First-principles data

With DFT-HSE06, we obtain for Be₃B₂O₃N₂ (R3m, #160) a theoretical least direct gap of 8.25 eV.
With DFT-HSE06, we obtain for Ag₂Te₃O₈ (P2₁/c, #14) a theoretical least direct gap of 2.71 eV and a theoretical band gap with spin-orbit coupling of 2.69 eV.
With HSEsol, we obtain for LiBeGa₄As₅ (I4̄, #82) a theoretical least direct gap of 1.80 eV, a theoretical band gap with spin-orbit coupling of 1.54 eV, a density of 5.09 g/cm³ and an energy above competing phases of 40 meV/atom.
Calculations on Pr(SeH)Se (P6₃/m, #176) with DFT-HSE06 (remark: 4f levels left out) yield a theoretical least direct gap of 1.51 eV.
With DFT-HSE06, we obtain for Ag₈Cd₃InCmSn₃Te₁₂S₄ (Pm, #6) a theoretical least direct gap of 0.76 eV.
With SCAN, we obtain for Ba₂SrCaF₈ (I4/mmm, #139) a theoretical least direct gap of 7.06 eV.
Calculations on La3CmW6O24 (P1) with DFT-HSE06 yield a theoretical least direct gap of 5.24 eV.
Calculations on Be₃Al₂F₁₂ (R3̄c, #167) with DFT-HSE06 yield a theoretical least direct gap of 10.36 eV.
In experiments on TeO2 (P41212), the smallest direct gap is 3.79 eV (alpha-TeO2 (paratellurite), powder, diffuse reflectance spectroscopy). With DFT-r2SCAN, we obtain for alpha-TeO2 (P41212) a theoretical least direct gap of 3.50 eV.
With DFT-HSE06, we obtain for CaSnF₆ (P4₂/m, #84) a theoretical least direct gap of 7.22 eV.
With DFT-HSE06, we obtain for Ba4Fe2Hf2O11 (P4/mmm) a theoretical least direct gap of 3.07 eV.
Calculations on Ba₂SrIn₂O₆ (C2/c, #15) with DFT-HSE06 yield a theoretical least direct gap of 4.22 eV, a theoretical band gap with spin-orbit coupling of 3.94 eV, a density of 6.47 g/cm³ and an energy above competing phases of 16 meV/atom.
Calculations on NaAgBeSiS₄ (Pc, #7) with DFT-HSE06 yield a theoretical least direct gap of 4.30 eV.
Experiment gives ZnSO4 (Pnma) a density of 3.8 g/cm³. Calculations on zinc sulfate (ZnSO₄) (P2₁2₁2₁, #19) with DFT-HSE06 yield a theoretical least direct gap of 6.27 eV, a density of 3.68 g/cm³ and an energy above competing phases of 21 meV/atom.
With DFT-HSE06, we obtain for BaCaCdGa₂GeO₈ (Pc, #7) a theoretical least direct gap of 4.25 eV.
Experimentally, AlP (F-43m) has a smallest direct gap of 3.6 eV (298 K, at zone centre). Calculations on zincblende aluminum phosphide with DFT-HSE06 yield a theoretical least direct gap of 4.16 eV.
With DFT-HSE06, we obtain for barium tetragermanate (BaGe₄O₉) (Pnc2, #30) a theoretical least direct gap of 5.13 eV and a theoretical band gap with spin-orbit coupling of 5.12 eV.
With DFT-HSE06, we obtain for LaTa5O14 (Pmma) a theoretical least direct gap of 4.35 eV and a theoretical band gap with spin-orbit coupling of 4.29 eV.
Calculations on Ga8O11F2 (C2/m) with DFT-HSE06 yield a theoretical least direct gap of 4.39 eV and a theoretical band gap with spin-orbit coupling of 4.32 eV.
Calculations on TiSnO₃ (P6₃22, #182) with DFT-HSE06 yield a theoretical least direct gap of 2.28 eV.
With DFT-HSE06, we obtain for GeNb2Te4 (P21/c) a theoretical least direct gap of 0.51 eV and a theoretical band gap with spin-orbit coupling of 0.18 eV.
With DFT-HSE06, we obtain for AgCdBeAlS₄ (I4̄, #82) a theoretical least direct gap of 3.21 eV.
Calculations on Mg₅Cd₃Hf₃SnO₁₆ (P1, #1) with DFT-HSE06 yield a theoretical least direct gap of 4.45 eV.
Calculations on SmAgS₂ (I4₁md, #109) with DFT-r2SCAN (remark: 4f levels left out) yield a theoretical least direct gap of 2.37 eV.
With DFT-r2SCAN, we obtain for ZnBeSe₂ (Pm, #6) a theoretical least direct gap of 2.97 eV.
Calculations on RbAgHfTe₂S (P2₁/m, #11) with r2SCAN+rVV10 yield a theoretical least direct gap of 0.35 eV.
With DFT-HSE06, we obtain for Ba3Al3TaSi2O14 (P321) a theoretical least direct gap of 6.26 eV, a theoretical band gap with spin-orbit coupling of 6.15 eV, a density of 4.97 g/cm³ and an energy above competing phases of -8 meV/atom.
Calculations on B3AsO6 (P212121) with DFT-HSE06 yield a theoretical least direct gap of 6.71 eV.
Calculations on GdTa3O9 (P21/m) with DFT-HSE06 yield a theoretical least direct gap of 5.05 eV.
With DFT-HSE06, we obtain for IrB₆O₁₂ (R3̄, #148) a theoretical least direct gap of 2.18 eV and a theoretical band gap with spin-orbit coupling of 1.99 eV.
With DFT-HSE06, we obtain for Er₂ZnSe₄ (R3̄m, #166) (remark: 4f levels left out) a theoretical least direct gap of 2.01 eV and a theoretical band gap with spin-orbit coupling of 1.84 eV.
In experiments on BaNb2O6 (C2221), the band gap is 3.77 eV (powder, diffuse reflectance) and the band gap is 3.84 eV (powder, diffuse reflectance). With DFT-HSE06, we obtain for BaNb2O6 (Pbam) a theoretical least direct gap of 4.63 eV and a theoretical band gap with spin-orbit coupling of 4.08 eV.